Computed values

## cubic ordered AlAs₀.₂₅P₀.₇₅ (space group #215), (111) biaxial strain, ε = +1.5%
MACE-MPA-0 (machine-learned potential) results
frequency of the lowest Γ-point optical mode (negative values denote imaginary frequencies): 128.2 cm^-1

## orthorhombic ordered Ga₀.₇₅Al₀.₂₅P (space group #38), (001) biaxial strain, ε = +2%
PET-OMAD-S (machine-learned potential) results
volume per atom: 20.6 Å³ per atom

## trigonal Ga₂AlP₃ (space group #156)
B3LYP results
calculated lowest direct bandgap: 3.208 eV

## tetragonal HfVO₄ (space group #123), pressure: 3 GPa
DFT (PBEsol) results
(V − V0)/V0: -1.075 %

## rhombohedral MgLi (space group #166)
DFT (PBE) results
volume per atom: 21.1 Å³ per atom

## tetragonal Ru₄HfTiSi₄ (space group #123)
DFT (PBEsol) results
ΔEf: -0.65 eV per atom

## rhombohedral PdSnSb₂ (space group #160)
LAK results
density of electronic states g(E) within roughly 0.2 eV on either side of the Fermi level: 0.366 states/eV per atom
average Fermi velocity: 7.518 10⁵ m/s

## trigonal Sc₂Ge₂Te₅ (space group #164), [112̄0] axis strained by +1%, remaining dimensions unchanged
rev-vdW-DF2 results
remark: doubtful
hole eff. mass (directional harmonic avg.): 0.657 m_e

## Sn5ZnO6 (space group Cm)
DFT (PBEsol) results
volume per atom: 18.3 Å³ per atom

## tetragonal Mn₃Fe₃GaGe (space group #99), ε_biax = +2.25% in the (001) plane, all other strains zero
DFT (PBE) results
spin polarization near EF: 14.67 %
maximum local spin moment: 2.174 Bohr magnetons
energy difference ΔE with respect to the unstrained lattice: 13.13 meV per atom
mean biaxial stress (tension positive): 7.093 GPa

## cubic WCoNi₂ (space group #216)
vdW-DF-C09 results
calculated energy gap: 0.00 eV

## monoclinic Ti₃PtGe₄ (space group #6)
PET-OMAD-S (machine-learned potential) results
ΔEf: -0.54 eV per atom

## monoclinic W₄S₃Se₄Te (space group #8), uniaxial strain ∥ [010]: -1.6%
r2SCAN+D3(BJ) results
a: 26.85 Å
lattice parameter b: 3.224 Å
c-axis lattice parameter: 5.682 Å
density: 8.800 g cm⁻³
mean nearest-neighbor separation: 2.469 Å
distance from tellurium to the closest atom in its first coordination shell: 2.692 Å

## monoclinic In₄Ga₂P₃As₃ (space group #8)
DFT-LDA results
distance from arsenic to the closest atom in its first coordination shell: 2.451 Å
longest As–neighbour distance in the first coordination sphere: 2.604 Å

## PtPdSi2 (space group Pmn21)
DFT (PBE) results
density of electronic states g(E) within roughly 0.2 eV on either side of the Fermi level: 0.230 states/eV per atom

## trigonal W₂MoReS₈ (space group #156), pressure: 8 GPa
DFT (r2SCAN) results
density of electronic states g(E) within roughly 0.4 eV on either side of the Fermi level: 0.216 states/eV per atom

## HfTiN2 (space group P-6m2)
PET-OMat-S (machine-learned potential) results
ΔEf: -1.69 eV per atom

## tetragonal ordered Sn₀.₅Si₀.₅O₂ (space group #109)
MACE-MPA-0 (machine-learned potential) results
frequency of the lowest Γ-point optical mode (negative values denote imaginary frequencies): -69.41 cm^-1

## K4CuAlF8 (space group C2/m), -3% biaxial strain in the (001) plane
DFT (PBEsol) results
remark: doubtful
energy difference ΔE with respect to the unstrained lattice: 9.396 meV per atom

## rhombohedral SnC (space group #160), (0001) biaxial strain, ε = +1.5%
DFT (PBE) results
volume per atom: 16.9 Å³ per atom

## CuNiCl4 (space group Cmmm), on the lattice of CuFeCl4
revPBE results
magnetization M: 0.17 μ_B/atom

## face-centered cubic Cu
DFT (PBE) results
density: 8.800 g cm⁻³
mean nearest-neighbor separation: 2.569 Å
a: 3.633 Å
⟨d⟩ from the Cu site to its 12 NNs: 2.569 Å
experiment: density = 8.94 g/cm³ (ccp, 293 K), a = 3.61 Å (fcc, 298 K)

## rhombohedral MgSnO₃ (space group #155)
DFT (r2SCAN) results
density: 5.640 g cm⁻³
mean nearest-neighbor separation: 2.041 Å
a: 5.240 Å
c-axis lattice parameter: 14.19 Å
⟨d⟩ from the Mg site to its 6 NNs: 2.116 Å

## K3CrGe2O7 (space group C2/c)
PBE+U results
magnetization M: 0.00 μ_B/atom

## tetragonal ordered Sn₀.₂₅Si₀.₂₅Ge₀.₅ (space group #115)
hybrid DFT (HSE06) results
remark: doubtful: the step to a band edge, which was taken from another method's bands, may not hold here
calculated energy gap: 0.60 eV

## rhombohedral ordered Mg₀.₅Zn₀.₅O (space group #166), (0001) biaxial strain, ε = -1.5%
rigid-ion Morse (force field) results
volume per atom: 9.1 Å³ per atom

## trigonal LaY₂ScO₆ (space group #156)
DFT (PBE) results
ΔEf: -3.43 eV per atom

## tetragonal ZrW₄N₅ (space group #87)
DFT (PBEsol) results
remark: doubtful
density of electronic states g(E) within roughly 0.2 eV on either side of the Fermi level: 0.351 states/eV per atom

## HfNbC2 (space group P4/mmm)
DFT (r2SCAN) results
volume per atom: 11.8 Å³ per atom

## wurtzite ZnS (space group #186)
PW91 results
volume per atom: 20.1 Å³ per atom
experiment: volume = 19.81 Å³/atom (diffraction)

## tetragonal ordered Sn₀.₁₂₅Si₀.₃₇₅Ge₀.₅ (space group #115)
DFT (r2SCAN) results
frequency of the lowest Γ-point optical mode (negative values denote imaginary frequencies): 62.42 cm^-1

## tetragonal GdIr₄Ge₂ (space group #136)
PBE+U results
maximum local spin moment: 6.880 Bohr magnetons